LaAuSb2 (space group P4/nmm, no. 129)
functional: hybrid DFT (HSE06)
V/N: 26.1 A^3/atom
measured: volume 25.66 Å³/atom (diffraction)

NaLiO (space group F-43m)
functional: MACE-MPA-0+D3(BJ) (machine-learned potential)
ΔH_f: -1.60 eV/atom

titanium diselenide (TiSe2) (space group Pbcn, no. 60), -2.4% biaxial strain in (001), no Poisson relaxation
functional: DFT (r2SCAN)
remark: doubtful
electronic DOS in a window of about ±0.4 eV centered on the Fermi energy: 0.376 states/eV per atom

Cu2HgSnTe2Se2 (space group Fmm2, no. 42)
functional: DFT (PBEsol)
electronic DOS in a window of about ±0.4 eV centered on the Fermi energy: 0.180 states/eV per atom
highest phonon frequency at q = 0 for the cell used in the calculation: 204.1 cm-1
mixing energy relative to Cu2HgSnTe4 and Cu2HgSnSe4 in the I-42m structure: 15.41 meV per atom

ordered MgPb2S1.5Se1.5 (space group Cm, no. 8)
functional: HISS
electron effective mass m*: 0.29 mₑ

BaAsF (space group Cmcm, no. 63), (001) in-plane biaxial strain of -2%
functional: DFT (r2SCAN)
V/N: 23.3 A^3/atom

Sc2Au3Zn (space group P-3m1)
functional: r²SCAN+SOC
electronic DOS in a window of about ±0.2 eV centered on the Fermi energy: 0.548 states/eV per atom

CoGa2Al6 (space group P-62m, no. 189)
functional: BEEF-vdW
electronic DOS in a window of about ±0.2 eV centered on the Fermi energy: 0.273 states/eV per atom

Ta2AgGa5 (space group P4/mmm)
functional: SevenNet-0 (machine-learned potential)
second-order elastic constant C11: 103.0 GPa
second-order elastic constant C12: 115.9 GPa
second-order elastic constant C13: 74.22 GPa
second-order elastic constant C33: 136.3 GPa
second-order elastic constant C44: -20.10 GPa

WIr3 (space group Pm-3m, no. 221)
functional: rev-vdW-DF2
V/N: 14.6 A^3/atom
measured: WIr3 (P63/mmc): volume 14.35 Å³/atom (diffraction)

ordered YFe2Si1.5Ge0.5 (space group Amm2, no. 38), (001) in-plane biaxial strain of -1.2%
functional: DFT (LDA)
electronic DOS in a window of about ±0.2 eV centered on the Fermi energy: 0.940 states/eV per atom

Sr4S3O (space group C2/m, no. 12)
functional: hybrid DFT (HSE06)
calculated direct band gap: 3.461 eV

Ta3Li2 (space group I4/mmm, no. 139)
functional: DFT (PBEsol)
electronic DOS in a window of about ±0.4 eV centered on the Fermi energy: 0.750 states/eV per atom

Ca4Nb2Se9 (space group P63/m)
functional: DFT (r2SCAN)
second-order elastic constant C11: 46.27 GPa
second-order elastic constant C12: 76.47 GPa
second-order elastic constant C13: 28.33 GPa
second-order elastic constant C33: 44.72 GPa
second-order elastic constant C44: 15.70 GPa

AgRhS2 (space group R-3m, no. 166)
functional: SOGGA
bulk modulus B: 107 GPa

SrB2SiS6 (space group P1, no. 1)
functional: hybrid DFT (HSE06)
calculated E_gap: 3.75 eV